Calculated properties

| Formula | Space group | Case | measured | Theory | Remark | Calculated electronic band gap [eV] |
|---|---|---|---|---|---|---|
| V<sub>2</sub>SrBa<sub>2</sub>O<sub>8</sub> | R-3m, #166 | - | - | HSE06 hybrid DFT | - | 5.38 |
| B<sub>2</sub>AsP | P3m1, #156 | 3:3 superlattice | - | GFN1-xTB (tight binding) | - | 2.25 |
| BaP<sub>4</sub> | P2<sub>1</sub>/c, #14 | - | - | OFR2 | doubtful: the gap is so narrow that the bands may be crossed or inverted | 0.08 |
| Cu<sub>4</sub>PdAs | F-43m, #216 | - | - | SCAN | - | 0.00 |
| tetragonal rutile SnO<sub>2</sub> | - | - | band gap = 3.7 eV (rutile) | rMGGAC | - | 2.12 |
| WHfCS | P-6m2, #187 | - | - | PBEsol+SOC | - | 0.00 |
| Cu<sub>2</sub>BaSrAs<sub>2</sub> | P-3m1, #164 | - | - | r2SCAN+SOC | - | 0.00 |
| CuCa<sub>2</sub>O<sub>3</sub> | Immm, #71 | uniaxial ε_[100] = -3%, ε<sub>⊥</sub> = 0 | unstrained CuCa2O3 (Immm): band gap = 1.7 eV (electron spectroscopy) | optB88-vdW | - | 0.00 |
| Ti2Ru3P2 | R3m | - | - | HSE06 hybrid DFT | - | 1.10 |
| MoWZr<sub>2</sub> | P4mm, #99 | - | - | GGA-PBEsol | - | 0.00 |
| GaCsS<sub>2</sub> | R-3m, #166 | in the unit cell of CsScS<sub>2</sub> | - | DD-PBE0 | - | 2.42 |
| NiTa2O6 | P42/mnm | - | - | PBEsol+DMFT | - | 3.57 |
| RhMnTe | F-43m, #216 | - | - | optB88-vdW | - | 0.00 |
| Co<sub>2</sub>Ti<sub>2</sub>Dy | I4/mmm, #139 | -1.5% [100] uniaxial strain | - | PBEsol+U+SOC | - | 0.00 |
| Cd<sub>3</sub>Mg<sub>2</sub>S<sub>3</sub>Te<sub>2</sub> | R3m, #160 | uniaxial ε_[11-20] = +1.6%, ε<sub>⊥</sub> = 0 | - | DFT-LDA | - | 0.00 |
| CdBa<sub>2</sub>O<sub>3</sub> | P-3m1, #164 | - | - | HSE06 hybrid DFT | - | 3.18 |
| Sn<sub>2</sub>FeLiO<sub>6</sub> | R3, #146 | - | - | GW (G0W0 from r2SCAN) | not the ground state | 3.63 |
| GaWHfC | P-3m1, #164 | - | - | MS1 | - | 0.00 |
| tetragonal SiS2 | I-42d | - | - | HSE06 hybrid DFT | - | 4.22 |
| BeZnTe2 | Pmn21 | +2.4% uniaxial strain along [001] | - | WC | - | 1.91 |
| MoLi<sub>2</sub>NaF<sub>6</sub> | R-3, #148 | -1.5% [0001] uniaxial strain | - | HSE06 hybrid DFT | - | 4.56 |
| Sn<sub>3</sub>InLu<sub>2</sub>O<sub>6</sub> | C2/m, #12 | -3% (010) biaxial strain | - | HSEsol+SOC | - | 0.00 |
| Ru2Co2Ni | P2/m | -3% biaxial strain in the (001) plane, other dimensions held | - | HSE06 hybrid DFT | - | 0.00 |
| AlAcLi<sub>2</sub>Se<sub>3</sub>S | Cm, #8 | - | - | SCAN0 | - | 4.10 |